PBE+D3(BJ) predicts that the point defect I_{Se} in permingeatite (Cu3SbSe4) (1-in-16 replacement) has a density of states N(E) averaged over approximately EF ± 0.4 eV of 0.471 states/eV per atom.

PET-OMat-S (machine-learned potential) predicts that the neutral point defect V_{Ti} in C49 TiSi2 (Si-rich environment, 30 atoms per supercell) has an E_f of 1.30 eV.

DFT (PBE) gives the (100) surface of Cu2TlTe2 in I4/mmm (3.9 Å film) a calculated electronic band gap of 0.00 eV.

DFT (LDA) predicts that the fluorite-type Al2Cu (110) surface (8.1 Å thick film) has a calculated electronic band gap of 0.00 eV. Experiment gives bulk Al2Cu (Al2Cu type, I4/mcm) a band gap of 0 eV (a metal, no gap).

PET-OMAD-S (machine-learned potential) gives the (010) surface of In3Al2NAs4 in R3m (4.0 Å film) a surface energy σ of 0.46 J m-2.

DFT (PBEsol) predicts that a (001)-cut slab of GeO2 (~11 Å thick) has an electron affinity of 5.76 eV.

DFT (PBE) gives NaLi7B4O10 in P1, no. 1 an enthalpy of formation of -2.26 eV per atom.

DFT (PBE) gives As substituting for Si in SrSi2 in P4332 (1 in 16) (remark: doubtful: it includes the strain energy of another functional's geometry) a substitution energy of -0.13 eV.

HSE06@PBE predicts that the ordered Cd0.5Zn0.5S (11-20) surface in P3m1, no. 156 (7.9 Å thick film) has an electron affinity of 3.72 eV.

optB88-vdW predicts that In3Ga3Sb5As in Cm (remark: doubtful: it includes the strain energy of another functional's geometry) has an enthalpy of formation of -0.12 eV per atom.

WC gives InAlCTe in R3m, no. 160 a density of states N(E) averaged over approximately EF ± 0.4 eV of 0.309 states/eV per atom.

HSE06@PBE predicts that a free-standing 2D crystal of ordered GaTe0.5Se0.5 in P63mc, no. 186 (3-layer) has a calculated electronic band gap of 1.28 eV. Measurements on GaTe0.5Se0.5 (alloy, monoclinic, C2/m) find a band gap of 1.8 eV (nanostructure, photoluminescence).

DFT (r2SCAN) predicts that LaY in R3m, no. 160 has a density of states N(E) averaged over approximately EF ± 0.4 eV of 1.441 states/eV per atom.

PET-OMAD-S (machine-learned potential) gives HfSiC2 in P3m1, no. 156 a bulk modulus K of 166 GPa.

DFT (PBEsol) predicts that the CsCl-type NiAl (110) surface (12.1 Å thick film) has a work function φ of 4.85 eV. When it is measured, the work function is 4.81 eV (CsCl structure (B2), (110) face, photoemission low-energy cutoff).

DFT (r2SCAN) predicts that the MgZn2O3 (010) surface in Imm2, no. 44 (9.8 Å thick film) has a surface energy σ of 1.17 J m-2.

hybrid DFT (HSE06) predicts that the point defect Cu_{Zn} in rock salt ZnO in Fm-3m, no. 225 (1-in-16 replacement) has a calculated width of the largest electronic gap close to EF of 2.404 eV, a calculated highest occupied to lowest unoccupied eigenvalue gap of 2.404 eV, a total magnetization of the cell of 1 Bohr magnetons and a highest spin magnetic moment among all atomic sites of 0.728 Bohr magnetons. As measured, undoped ZnO (P63mc) has a band gap of 3.3 eV (298 K).

DFT (LDA) gives Si2CGe in R3m, no. 160 a mean atomic volume of 14.4 Å³/atom.

DFT (PBEsol) gives CuInO2 in R3m, no. 160 an a-axis length of 3.426 angstrom, a lattice parameter c of 15.88 angstrom, a calculated density of 6.491 g cm⁻³, an average nearest-neighbor distance ⟨dNN⟩ of 2.049 angstrom and a separation of the closest pair of atoms of 1.991 angstrom.

DFT (PBE) predicts that the TiCuAl3 (11-20) surface in P3m1, no. 156 (4.2 Å thick film) (remark: doubtful: it includes the strain energy of another functional's geometry) has a surface energy σ of 1.24 J m-2.

PET-MAD-S 1.6 (machine-learned potential) predicts that the point defect S_{P} (site 3 of 6) in In5AlP6 in Pm, no. 6 (1-in-12 replacement) has a substitution energy of -0.38 eV.

PET-OMat-S (machine-learned potential) gives the neutral point defect V_{Te} (next to 3 Ga and 3 Ge) in Ge2SbGaTe5 in P3m1, no. 156 (pure-element reservoirs, 36-atom supercell) (remark: doubtful: it includes the strain energy of another functional's geometry) an E_f of 1.10 eV.

DFT (PBE) gives the YSc (11-20) surface in P-6m2, no. 187 (13.8 Å thick film) a density of states N(E) averaged over approximately EF ± 0.2 eV of 1.925 states/eV per atom.

PET-OMat-S (machine-learned potential) predicts that Ge substituting for Ga (site 5 of 5) in InGa5P2As4 in P3m1 (1 in 15) has a substitution energy of 0.99 eV.

DFT (PBEsol) predicts that Ti2Nb2CoRu3 in Fmmm has an enthalpy of formation of -0.39 eV per atom.

PET-OMAD-S (machine-learned potential) predicts that the ordered Zr0.5Ti0.5Si2 (010) surface in Amm2, no. 38 (5.4 Å thick film) has a surface energy σ of 2.08 J m-2.

DFT (PBE) predicts that the point defect Si_{Ga} in InGa2P3 in I-4m2, no. 119 (1-in-10 replacement) has a calculated width of the largest electronic gap close to EF of 1.312 eV and a calculated highest occupied to lowest unoccupied eigenvalue gap of 0.000 eV.

DFT (PBE) gives the point defect Zr_{Y} (site 3 of 3) in Y3In2Al2GaN8 in Cm, no. 8 (1-in-6 replacement) (remark: doubtful: it includes the strain energy of another functional's geometry) a substitution energy of -0.08 eV.

revPBE predicts that the Bi-I (0001) surface (7.8 Å thick film) has a density of states N(E) averaged over approximately EF ± 0.2 eV of 0.108 states/eV per atom.

DFT (PBEsol) gives the point defect Sb_{Si} (site 1 of 2) in GeSi2N4 in P21/m, no. 11 (x_Sb = 12.5%) (remark: doubtful) a ΔV_atom/V_atom of 3.645 %.

DFT (PBE) predicts that the (001) surface of ScLuO3 in C2/m (17.6 Å film) has an average nearest-neighbor distance ⟨dNN⟩ of 2.108 angstrom, a slab thickness between the outermost nuclei of 16.24 angstrom and a separation of the closest pair of atoms of 1.995 angstrom.

rVV10 gives the (0001) surface of α-Ga2O3 in R-3c (6.7 Å film) an electron affinity of 4.29 eV. In experiments on Ga2O3 (β), the electron affinity is 4 eV (bulk).